[PET-OMat-S (machine-learned potential)] In3Al2P2Sb3 (Imm2): atomic volume = 30 Å3/atom
[PBE] Mg2YB6 (Cmmm): atomic volume = 11 Å3/atom
[PBE] HfSe2, sheet: ionisation energy = 5.6 eV
[PBE] Mn2CuCoGe2 (manganese copper cobalt germanide) (P-6m2, no. 187): enthalpy of formation = -0.1 eV/atom
[PET-MAD-S 1.6 (machine-learned potential)] InTe (indium telluride) (P6_3/mmc, no. 194): energy relative to the I4/mcm phase = 99.28 meV atom⁻¹
[LDA] cinnabar (HgS) (P3221): atomic volume = 21 Å3/atom; vs measured: volume 23.55 Å³/atom (diffraction)
[PBE] Co2RhNiP2 (cobalt rhodium nickel phosphide) (P-62m, no. 189), pressure: 5 GPa: (V − V_0)/V_0 = -2.395 %
[SCAN] SnGe3O8 (Pmmm): calculated minimum direct energy gap = 1.233 eV
[PBE] ZnGeO3 ilmenite, (10-10)-plane biaxial strain: -1%: E(ε) − E(0) = 2.000 meV atom⁻¹, mean in-plane normal stress in the tension-positive convention = -2.919 GPa
[LAK] Bi3InN4 (bismuth indium nitride) (Pmmm, no. 47): calculated band-gap energy = 0.0 eV
[PET-OMat-S (machine-learned potential)] NbZrCN (P3m1, no. 156): enthalpy of formation = -1.1 eV/atom
[PBEsol+SOC] Ti-Ta-Al compound TiTaAl6 (Cmmm, no. 65) (remark: doubtful: it includes the strain energy of another functional's geometry): enthalpy of formation = -0.4 eV/atom